First-principles data

According to AM05, rhombohedral Nb₂Cr₃Mo (R-3m, No. 166) (under biaxial strain of -1% in the (0001) plane) has an average DOS within approximately ±0.2 eV of the Fermi level of 1.167 states/eV per atom. According to DFT-r2SCAN, tetragonal Ag₂GaBO₄ (I-4, No. 82) (under biaxial strain of +0.75% in the (001) plane) has a strain energy per atom of 0.465 meV per atom and an average in-plane stress (tensile positive) of 0.872 GPa. According to DD-RSH-CAM, tetragonal Zn₂SnSiN₄ (I-4, No. 82) (under biaxial strain of +2% in the (001) plane) has a computed Eg of 3.1 eV. According to PET-OMAD-S (machine-learned potential), cubic RuIr₃ (Pm-3m, No. 221) has a mean atomic volume of 14 Å³ per atom. At the DFT-PBEsol level, CsSrI3 (Cmcm) shows a static relative permittivity of 7. At the HSE12s level, orthorhombic AuIn₃ (Pmm2, No. 25) shows an average DOS within approximately ±0.2 eV of the Fermi level of 0.385 states/eV per atom and an average vF of 13.64 10⁵ m/s. According to r²SCAN+D3(BJ), orthorhombic Ti₃GeO₈ (Pmmm, No. 47) has a mean atomic volume of 10 Å³ per atom. According to mBEEF, TaSi2 (P4/nmm) has a mean atomic volume of 15 Å³ per atom. In experiments on TaSi2 (P6422), the volume is 14.47 Å³/atom (diffraction). According to DFT-PBEsol, rhombohedral TlHF₂ (R-3m, No. 166) (+1% [0001] uniaxial strain) (remark: doubtful: two programs disagree under PBEsol) has a static relative permittivity of 15. At the SG4 level, tetragonal MgZr₂Ga (P4/mmm, No. 123) shows a formation energy per atom of -0.3 eV per atom. At the mBEEF level, BaSr2CaSe4 (P2/m) (-2% uniaxial strain along [100]) shows a strain energy per atom of 2.842 meV per atom and a uniaxial stress σ (positive in tension) of -1.314 GPa. According to DD-r²SCANH, Cs2TlInCl4 (P2/m) (on the lattice of Cs2TlInBr4) has a computed Eg of 5.6 eV. According to DFT-PBEsol, RbVOCl4 (C2) has a B0 of 9 GPa. At the DFT-HSE06 level, Nb2Ni3RhAl6 (I4mm) shows an average DOS within approximately ±0.4 eV of the Fermi level of 0.359 states/eV per atom. At the GW (G0W0 from HSE06) level, tetragonal LiY₂AuO₂Te₂ (P-4m2, No. 115) (+0.8% [100] uniaxial strain) shows a computed Eg of 1.7 eV. At the PET-OMAD-S (machine-learned potential) level, monoclinic Sr₆Te₄SSe (C2/m, No. 12) shows a mean atomic volume of 33 Å³ per atom. At the DD-RSH-CAM level, rhombohedral In₄Si₃GeO₁₄ (R-3m, No. 166) shows a computed Eg of 4.9 eV. At the DFT-HSE06 level, hexagonal FrLaS₂ (P6₃/mmc, No. 194) shows a computed smallest valence-to-conduction band gap at the same k-point of 3.610 eV. According to DFT-r2SCAN, tetragonal Ta₃Ti₃N₄ (P4mm, No. 99) (constrained to the Ta₃W₃N₄ lattice) has an electron-phonon resistivity at 300 K of 44 μΩ·cm. At the MS0 level, monoclinic BaSrAu (P2/m, No. 10) (remark: doubtful) shows an alloy formation enthalpy from the P-3m1 parent compounds Ba₂Au and Sr₂Au of 3.490 meV per atom. According to DFT-r2SCAN, MgCa2F6 (P-31m) has a frequency of the lowest Γ-point optical mode (negative values denote imaginary frequencies) of -75.88 cm-1, an average high-frequency dielectric constant of 2.075 and a n_avg (long-wavelength limit, mean over directions) of 1.440. According to SevenNet-l3i5 (machine-learned potential), trigonal Ca₂IrZn₆ (P-3m1, No. 164) has a frequency of the lowest Γ-point optical mode (negative values denote imaginary frequencies) of 69.90 cm-1. At the DFT-HSE06 level, InGa2Sb3 (C2221) shows a computed Eg of 0.5 eV. According to DFT-r2SCAN, In4AsPSb2 (I-4) (remark: without LO-TO splitting) has a highest optical phonon frequency at Γ of 300 cm-1.